Simulation summary

With DFT-PBEsol, we obtain for orthorhombic Co4Pt2Al3Ga3 [Pmmm] (2 + 2 superlattice) an E_f of -0.6 eV per atom.
With PET-OMat-S (machine-learned potential), we obtain for orthorhombic Ti2Ni2SiGe [Pmc2_1] (4 + 4 superlattice) an E_f of -0.7 eV per atom.
With BLYP, we obtain for orthorhombic TiNb2 [Cmcm] (remark: doubtful: it includes the strain energy of another functional's geometry) an E_f of 0.0 eV per atom.
With AM05, we obtain for tetragonal Sc4Au2TlCd [P4/mmm] (1 + 1 superlattice) (remark: doubtful: it includes the strain energy of another functional's geometry) an E_f of -0.6 eV per atom.
With rev-vdW-DF2, we obtain for monoclinic MoTaO4 [P2/m] an E_f of -2.2 eV per atom.
Calculations on cubic Mo3Cd [Pm-3n] with r2SCAN+D3(BJ)-ATM+SOC yield an E_f of 0.3 eV per atom.
Calculations on rhombohedral WB2 [R-3m] with RPA@r2SCAN yield an E_f of -0.3 eV per atom.
With DFT (r2SCAN), we obtain for LaIrPdSb2 [P4/nmm] an E_f of -0.9 eV per atom.
With hybrid DFT (HSE06), we obtain for monoclinic LiLa2AuO2TeS [Pm] (2 + 2 superlattice) (remark: doubtful: it includes the strain energy of another functional's geometry) an E_f of -2.3 eV per atom.
Calculations on tetragonal CaMg2Sb2 [I4/mmm] with hybrid DFT (HSE06) yield an E_f of -0.6 eV per atom.
With DFT-PBEsol, we obtain for tetragonal Zr4SiGe [P4/nbm] (1 + 1 superlattice) an E_f of -0.8 eV per atom.
With MACE-MPA-0 (machine-learned potential), we obtain for Heusler NbCo2Al [Fm-3m] an E_f of -0.4 eV per atom.
With RPA@PBEsol, we obtain for hexagonal MnB2 [P6/mmm] (remark: not the ground state; doubtful: it includes the strain energy of another functional's geometry) an E_f of -0.2 eV per atom. Experiment gives it a formation enthalpy of -94.1 kJ/mol (hexagonal, 298.15 K).
Calculations on monoclinic Cs2LaScCd2S6 [C2/m] (1 + 1 superlattice) with SOGGA yield an E_f of -1.4 eV per atom.
With DFT-PBEsol, we obtain for orthorhombic RhPb2 [Cmce] an E_f of -0.1 eV per atom.
With DFT (r2SCAN), we obtain for tetragonal Ba4ZnCd [P4/mmm] (1 + 1 superlattice) an E_f of -0.2 eV per atom.
With hybrid DFT (HSE06), we obtain for orthorhombic Y2NiRh [Pmma] (1 + 1 superlattice) an E_f of -0.7 eV per atom.
With revTPSS, we obtain for tetragonal Cs4Cd4P2BiSb [P4mm] (1 + 1 superlattice) (remark: doubtful: it includes the strain energy of another functional's geometry) an E_f of -0.3 eV per atom.
With DFT-PBEsol, we obtain for monoclinic Mg2C3 [C2/m] an E_f of 0.2 eV per atom. As measured, Mg2C3 (Pnnm) has a formation enthalpy of 79.5 kJ/mol (298 K).
With vdW-DF-cx, we obtain for hexagonal ScSb [P6_3/mmc] (remark: doubtful: it includes the strain energy of another functional's geometry) an E_f of -1.0 eV per atom. Experimentally, ScSb (Fm-3m) has a formation enthalpy of -224 kJ/mol (298 K, direct synthesis calorimetry).
Calculations on trigonal TiNbC [P-3m1] (2 + 2 superlattice) with DFT (r2SCAN) yield an E_f of -0.7 eV per atom.
Calculations on tetragonal AuZn3 [I4/mmm] with BEEF-vdW yield an E_f of -0.1 eV per atom. Experimentally, AuZn3 (Pm-3n) has a formation enthalpy of -93.8 kJ/mol (298 K).
With DFT (r2SCAN), we obtain for TaMnFe [Imma] (remark: doubtful: a missing or small moment may come from starting with too little spin, or none) an E_f of 0.1 eV per atom.
Calculations on CsAuHgTeSe [Pmma] (2 + 2 superlattice) with DFT-PBEsol yield an E_f of -0.5 eV per atom.